DFT results

Formula; Space group; Case; Theory; Remark; Result; expt.
monoclinic AuCdAlTe3; Cm, no. 8; -; HSE06; -; computed bandgap energy 0.74 eV; -
cubic Ag3SbO4; P-43n, no. 218; -2% strain applied along the [110] axis; r²SCAN; -; "density of electronic states g(E) within roughly 0.4 eV on either side of the Fermi level 0.379 states/eV per atom; strain energy per atom 0.375 meV per atom; longitudinal stress in uniaxial tension (+) or compression (−) -0.458 GPa"; -
tetragonal iron platinum; P4/nmm, no. 129; -; HSE06; "doubtful: it relaxed to a cell whose proportions differ from the given one's by over 8%; without LO-TO splitting"; highest optical phonon frequency at Γ 287 1/cm; -
cubic Rh7Sn; Fm-3m, no. 225; -; r2SCAN-L; -; atomic volume 14.7 Å^3/atom; -
BaZnGe; P4/nmm; -; r²SCAN; -; "density of electronic states g(E) within roughly 0.4 eV on either side of the Fermi level 0.180 states/eV per atom; maximum zone-centre vibrational frequency of the computational cell 176.9 1/cm"; -
tetragonal Ba2Zn2OSe2F2; I4/mmm, no. 139; -; r²SCAN; -; ΔH_f -2.38 eV atom⁻¹; -
Ag3ZrF7; Cm; -; GGA-PBEsol; -; bulk modulus B_0 39 GPa; -
orthorhombic HgZnS2; Pmc21, no. 26; -; HSE06; -; computed bandgap energy 1.64 eV; -
monoclinic In3GaSe2S2; Cm, no. 8; -; HLE16; -; "relative permittivity ε_r (electronic contribution, averaged over directions) 7.343; directionally averaged long-wavelength refractive index 2.710"; -
TaIrCuAl; F-43m; -; r²SCAN; -; m_e* 0.35 m_e; -
trigonal In3Ga5Se5S3; P3m1, no. 156; -; HSE06+D3(BJ); -; computed bandgap energy 1.63 eV; -
hexagonal HfTiAl6; P-6m2, no. 187; -; PET-OMat-S (machine-learned potential); -; "Hill shear modulus 56.57 GPa; polycrystalline Young's modulus (Hill) 142.7 GPa; c11 189.2 GPa; c12 63.58 GPa; c13 66.55 GPa; c33 134.5 GPa"; -
HfZrTiN3; P-3m1; -; GGA-PBEsol; -; resistivity ρ at 300 K 18.5 uOhm cm; -
hexagonal TaOsP; P-62m, no. 189; -; BLYP; -; density of electronic states g(E) within roughly 0.2 eV on either side of the Fermi level 0.791 states/eV per atom; -
orthorhombic IrPb; Cmcm, no. 63; -; LDA; -; atomic volume 20.4 Å^3/atom; IrPb (P63/mmc): volume 19.21 Å³/atom (diffraction)
monoclinic CrIr2; C2/m, no. 12; -; r²SCAN; -; bulk modulus B_0 273 GPa; -
trigonal ZrSc2Al9; P-3m1, no. 164; -; MS-B86bl; -; density of electronic states g(E) within roughly 0.4 eV on either side of the Fermi level 0.338 states/eV per atom; -
tetragonal ScZrTi2Sb2; I4mm, no. 107; -; r²SCAN; -; "cell length a 3.997 Å; lattice parameter c 15.55 Å; volumetric mass density 6.353 g/cm3; mean distance to the closest neighbouring atom 2.867 Å; average distance from Zr to its 5 nearest neighbors 2.927 Å"; -
L21 TiRu2Al; -; -; mBEEF; -; "density of electronic states g(E) within roughly 0.2 eV on either side of the Fermi level 0.863 states/eV per atom; avg. Fermi velocity v_F 3.445 10⁵ m/s"; -
trigonal ScHf2N3; P-3m1, no. 164; -; AM05; -; density of electronic states g(E) within roughly 0.2 eV on either side of the Fermi level 0.245 states/eV per atom; -
orthorhombic SrCa2Zn2; Cmmm, no. 65; -; HISS; -; density of electronic states g(E) within roughly 0.2 eV on either side of the Fermi level 0.626 states/eV per atom; -
β-vanadium(V) oxide; -; -; HSE06+D3(BJ); -; computed bandgap energy 3.02 eV; V2O5 (orthorhombic layered (Pmmn)): optical gap 2.38 eV (optical reflectance)
triclinic Si2Sb2TeSe5; P1, no. 1; at 2 gigapascals; HSE06+D3(BJ); -; computed direct band gap 0.714 eV; -
cubic TiAgCu4; F-43m, no. 216; -; r²SCAN; -; softest optical mode frequency at q = 0 (negative if unstable) 96.96 1/cm; -